With HISS, we obtain for ZrLa2CaO6 (R-3) an atomic volume of 15 Å³/atom.

With PET-OMAD-S (machine-learned potential), we obtain for Pb2Zr (P2_1/m) an atomic volume of 25 Å³/atom.

Calculations on BiMgCaCl (R-3m) with DFT-LDA yield an atomic volume of 27 Å³/atom.

Calculations on GaCuRhIr (F-43m) with PET-OMAD-S (machine-learned potential) yield an atomic volume of 13 Å³/atom.

With r2SCAN meta-GGA, we obtain for BeMgSe2 (Cm) an atomic volume of 21 Å³/atom.

Calculations on GeSn6C (P3m1) with PET-MAD-S 1.6 (machine-learned potential) yield an atomic volume of 29 Å³/atom.

With DFT (PBEsol), we obtain for ZrNi2Ge (P63/mmc) an atomic volume of 14 Å³/atom.

With DFT (PBEsol), we obtain for BiTlS2 (R3m) an atomic volume of 26 Å³/atom. In the lab, BiTlS2 (R-3m) shows a volume of 26.59 Å³/atom (295 K, diffraction).

With r2SCAN meta-GGA, we obtain for PbLi2GeS3Se (Cm) ((010) plane strained biaxially by +1%) an atomic volume of 22 Å³/atom.

Calculations on Pb2MgS3 (Immm) with CAM-B3LYP yield an atomic volume of 24 Å³/atom.

Calculations on Ti3Sb (Pm-3n) with PET-MAD-S 1.6 (machine-learned potential) yield an atomic volume of 18 Å³/atom. In experiments on it, the volume is 17.76 Å³/atom (diffraction).

With PET-MAD-S 1.6 (machine-learned potential), we obtain for BaNa2S2 (P-3m1) an atomic volume of 27 Å³/atom.

With r2SCAN meta-GGA, we obtain for TiRhCu (C2/c) an atomic volume of 14 Å³/atom.

With rVV10, we obtain for SnI2 (P3m1) an atomic volume of 41 Å³/atom.

With r2SCAN meta-GGA, we obtain for post-perovskite MgGeO3 (Cmcm) ((010) plane strained biaxially by -1%) an atomic volume of 9 Å³/atom. As measured, unstrained MgGeO3 (C2/c) has a volume of 10.88 Å³/atom (293 K, diffraction).

With r2SCAN meta-GGA, we obtain for InGaAl2P4 (Cm) (-1.5% biaxial strain in the (001) plane) an atomic volume of 21 Å³/atom.

With PET-OMAD-S (machine-learned potential), we obtain for TiBaLi2O4 (I-42m) (+0.75% strain applied along the [001] axis) an atomic volume of 13 Å³/atom.

Calculations on wurtzite CdSe (P63mc) (+0.8% biaxial strain in the (11-20) plane) with DFT (PBEsol) yield an atomic volume of 28 Å³/atom. In experiments on unstrained CdSe (P63mc), the volume is 28.05 Å³/atom (diffraction).

With BEEF-vdW, we obtain for ordered LiMg0.5Zn0.5As (P-4m2) an atomic volume of 19 Å³/atom.

Calculations on Ga2CuAsS2 (I-4m2) (+1% strain applied along the [100] axis) with PBEsol+D3(BJ) yield an atomic volume of 20 Å³/atom.

Calculations on D022 Ni3Mo (I4/mmm) with SevenNet-0 (machine-learned potential) yield an atomic volume of 12 Å³/atom. In the lab, Ni3Mo (Pmmn) shows a volume of 11.90 Å³/atom (diffraction).

With HSE06 hybrid DFT, we obtain for tetragonal zircon VBiO4 (I4_1/amd) ((001) plane strained biaxially by +1.5%) an atomic volume of 15 Å³/atom. As measured, unstrained VBiO4 (I41/amd) has a volume of 14.63 Å³/atom (diffraction).

Calculations on ordered Sn0.5Ge0.5 (P-6m2) with MS-B86bl yield an atomic volume of 29 Å³/atom.

Calculations on NbWVC3 (Amm2) with MS-B86bl yield an atomic volume of 10 Å³/atom.

Calculations on Zn2SSe (R3m) with optB88-vdW yield an atomic volume of 22 Å³/atom.

Calculations on 3R-WS2 (+1.2% strain applied along the [1-100] axis) with r2SCAN+rVV10 yield an atomic volume of 18 Å³/atom. When unstrained WS2 (R3m) is measured, the volume is 17.74 Å³/atom (diffraction).

With r2SCAN+D3(BJ), we obtain for GaSF (R3m) (at 8 GPa) an atomic volume of 16 Å³/atom.

With DFT-LDA, we obtain for SrTlSCl (R3m) an atomic volume of 28 Å³/atom.

Calculations on Co3Sc2LuC6 (C2) with r2SCAN+rVV10 yield an atomic volume of 11 Å³/atom.

Calculations on AlBP2 (P-4m2) with PET-OMat-S (machine-learned potential) yield an atomic volume of 16 Å³/atom.

Calculations on ordered GaAs0.8Sb0.2 (Imm2) with PET-OMat-S (machine-learned potential) yield an atomic volume of 25 Å³/atom.

With HSE06 hybrid DFT, we obtain for WCdBa2O6 (I4/m) (external pressure of 2 GPa) an atomic volume of 14 Å³/atom.